DFT results

Mo2CrNbN4 in P-3m1, no. 164; HSE12s; elastic stiffness c33 812.0 GPa; elastic stiffness c44 234.9 GPa; isotropic Poisson ratio (VRH) 0.216; aggregate compressional wave velocity V_P 8.946 km s⁻¹; isotropic aggregate V_S 5.386 km s⁻¹; Debye temperature Θ_D from the average sound velocity 833.6 K
AgInS2O8 in C2/m, no. 12; revTPSS; calculated band-gap energy 2.41 eV
Nb2Mo2Cr6CoNi in P2/m, no. 10; HSE06; formation energy from the elements 0.66 eV atom⁻¹
SbInF6 in R-3, -2.25% biaxial strain in the (0001) plane; PBEsol; energy relative to the unstrained structure 1.659 meV atom⁻¹; half-trace of the in-plane stress tensor (compression negative) -0.179 GPa
Nb2CSe2 in R-3m, started as R-3m; r2SCAN (remark: doubtful: it includes the strain energy of another functional's geometry); formation energy from the elements -0.93 eV atom⁻¹
CoNiCu in P3m1, no. 156; PBEsol; formation energy from the elements 0.06 eV atom⁻¹
FePt6Ni in P4/mmm, no. 123, under biaxial strain of -2% in the (001) plane; PBEsol (remark: doubtful); spin polarization near the Fermi level -20.97 %
spinel Mg2GeO4, under 2.5 GPa pressure; r2SCAN; electron band mass 0.35 m_0
WPt6Sn in P4/mmm, no. 123; HSE06; calculated band-gap energy 0.00 eV
ZnTe in P4_2/mnm, no. 136, shear strain of +3% between the [110] and [001] directions; PET-OMat-S (machine-learned potential); energy relative to the unstrained structure 1.577 meV atom⁻¹; τ_shear 0.545 GPa
Sn2ZnO3 in P2_1/m, no. 11; r2SCAN+rVV10; cell volume per atom 17.3 Å³/atom
LaYbSe2S in Cmc21, +2.25% uniaxial strain along [010], other dimensions held; r2SCAN (remark: 4f levels left out); directionally averaged hole effective mass (harmonic mean) 0.535 m_0; energy relative to the unstrained structure 3.665 meV atom⁻¹; uniaxial stress (tension positive) 2.045 GPa
InGa3P4 in P3m1, no. 156; DD-RSH-CAM; calculated smallest direct gap 1.695 eV
Ag9Cu in C2/m, no. 12, -1% axial strain in the [001] direction; r2SCAN; cell volume per atom 16.7 Å³/atom
Y2CoCu in P4/mmm, no. 123; SevenNet-l3i5 (machine-learned potential) (remark: not the ground state); minimum optical phonon frequency ω_min at the Γ point (imaginary modes negative) 67.19 cm⁻¹
ScTaNi4Ga2 in P-6m2, no. 187; PBEsol; calculated band-gap energy 0.00 eV
Fe3PbTe2 in P6_3/mmc, no. 194; HSE03; total magnetic moment per atom 1.51 μB per atom
Ba2LuBiO6 in R-3, no. 148; HSE06; calculated band-gap energy 3.53 eV
BiSbTe in Pnma, no. 62; r2SCAN; K_0 21 GPa
RbUO3Cl in P2_1/m, no. 11, under uniaxial strain of +3% in the [100] direction, other dimensions fixed; r2SCAN; minimum optical phonon frequency ω_min at the Γ point (imaginary modes negative) 36.73 cm⁻¹; average ε_∞ 3.249; directionally averaged long-wavelength refractive index 1.803
In2TeSe in P-6m2, P-6m2 order with 33% unlike pairs; rev-vdW-DF2; cell volume per atom 32.9 Å³/atom
TiSe2 in P6_3mc, no. 186, under 3 GPa pressure; rev-vdW-DF2; cell volume per atom 20.4 Å³/atom; vs observed: TiSe2 (P-3m1) at ambient pressure: volume = 21.60 Å³/atom (diffraction)
C6H14P4O4Te2 in P-1, no. 2; SOGGA11 (remark: doubtful: it includes the strain energy of another functional's geometry); formation energy from the elements 0.00 eV atom⁻¹
CsKTl2Se4 in I4, no. 79; r2SCAN; formation energy from the elements -0.80 eV atom⁻¹
C2H12Ga2N2 in P21/c, +2.25% shear strain between [001] and [010]; r2SCAN+D3(BJ); calculated band-gap energy 5.18 eV
Ag3BiSe4 in I-42m, no. 121, under biaxial strain of +1.2% in the (001) plane; r2SCAN; cell volume per atom 28.4 Å³/atom
Ag2CdGeSeTe3 in Aem2, no. 39, ordered Cm structure with 42% unlike-atom pairs; HSE06; calculated band-gap energy 0.54 eV
Au4Ga3Sb3 in P3m1, no. 156; r2SCAN; elastic stiffness c33 115.7 GPa; elastic stiffness c44 5.04 GPa; isotropic Poisson ratio (VRH) 0.443; aggregate compressional wave velocity V_P 3.122 km s⁻¹; isotropic aggregate V_S 1.001 km s⁻¹; Debye temperature Θ_D from the average sound velocity 120.9 K
crystalline borazine (BNH2), under 1.5 GPa pressure; HSE06+D3(BJ); electron band mass 1.36 m_0
Li2LaRuO6 in Fm-3m; PBEsol; formation energy from the elements -1.59 eV atom⁻¹
PbHg2S3 in Cc, no. 9; PBEsol; directionally averaged hole effective mass (harmonic mean) 0.949 m_0; optical transition energy (median) 3.711 eV
Hf2Nb2Si3 in C2/m; PBEsol; average DOS within approximately ±0.2 eV of the Fermi level 0.392 states/eV per atom